Q: What does DFT (PBEsol) give for ordered Hf0.8Zr0.2 (space group I4/m)?
A: The atomic volume is 21.7 Å3/atom.

Q: What does LDA+SOC give for Nb3Au (space group P4/mmm)?
A: The DOS near EF (about ±0.2 eV) is 0.963 states/eV per atom and the mean Fermi speed is 3.427 10⁵ m/s.

Q: What does DFT-LDA give for Ru2TiCN2 (space group I4/mmm)?
A: The DOS near EF (about ±0.2 eV) is 1.103 states/eV per atom.

Task: estimate the PET-OMat-S (machine-learned potential) result for Sc2SbBi (space group P63/mmc).
Answer: wavenumber of the lowest-lying optical phonon at the Brillouin zone centre (negative if imaginary) 52.64 cm^-1

Task: estimate the r2SCAN-L result for SrFe2PAs (space group I4mm).
Answer: atomic volume 17.3 Å3/atom

Q: What does r2SCAN+D3(BJ)+SOC give for Hf2SnSe6 (space group R-3)?
A: The computed band gap is 0.24 eV.

Task: estimate the r2SCAN meta-GGA result for LiHg2TlSe2S2 (space group C2).
Answer: crystal density 6.517 g/cm^3, mean nearest-neighbour (NN) spacing 2.511 angstrom, unit-cell parameter a 13.32 angstrom, lattice constant b 5.975 angstrom, lattice constant c 5.972 angstrom and ∠(a, c) of the conventional cell 116.5 °

Q: What does HSE06 hybrid DFT give for Bi4Te4SeS (space group P2/m) (in the Sn4Te4SeS lattice)?
A: The computed band gap is 0.46 eV.

Task: estimate the DFT (PBEsol) result for Cu2MgGeTe4 (space group I-42m).
Answer: atomic volume 27.8 Å3/atom

Task: estimate the DFT (PBEsol) result for Ca2Os2Si2C (space group C2/m).
Answer: atomic volume 17.0 Å3/atom

Task: estimate the OFR2 result for Ti2Se3 (space group R-3c) (+1% biaxial strain in the (0001) plane).
Answer: DOS near EF (about ±0.2 eV) 0.688 states/eV per atom, strain energy Es 1.149 meV atom⁻¹ and average in-plane stress (tensile positive) 1.100 GPa

Task: estimate the PBEsol+SOC result for Mn3Pt (space group Pm-3m) (+3% biaxial strain in the (110) plane) (remark: doubtful).
Answer: DOS near EF (about ±0.2 eV) 1.322 states/eV per atom, maximum spin magnetic moment on a single atom 0.760 μB and maximum absolute local orbital moment 0.037 μB
As measured, Mn3Pt (Pm-3m) has an ordered moment of 3 μB (for Mn, give or take 0.3, at 77 K, by neutron diffraction, on a powder).

Q: What does r2SCAN meta-GGA give for NaK2AlF6 (space group Fm-3m)?
A: The wavenumber of the lowest-lying optical phonon at the Brillouin zone centre (negative if imaginary) is 64.26 cm^-1, the orientationally averaged electronic relative permittivity εr,∞ is 1.946, the long-wavelength index of refraction (isotropic average) is 1.395 and the double refraction (ne − no) is 0.000.
In the lab, NaK2AlF6 (Fm-3m) shows a refractive index of 1.376 (elpasolite, at 589 nm).

Q: What does r2SCAN+D3(BJ) give for MoSSe (space group Cm) ((100) plane strained biaxially by +0.75%)?
A: The computed direct band gap is 1.446 eV.

Task: estimate the DFT (PBEsol) result for CaPtGeSi2 (space group I4mm) (remark: without LO-TO splitting).
Answer: ω_max(Γ) 351 cm^-1

Q: What does DFT (PBEsol) give for CsRhTe2 (space group R-3m) (remark: doubtful)?
A: The static dielectric constant is 20.1.